Computed values

lautite (CuAsS) [Pnma] by r²SCAN+rVV10 => enthalpy of formation -0.24 eV per atom; vs measured: formation enthalpy -64.11 kJ/mol, or -0.2215 eV/atom (298 K, EMF with Cu+ solid electrolyte)
Ag2ZnSnTe4 [I-4] by r²SCAN => enthalpy of formation -0.28 eV per atom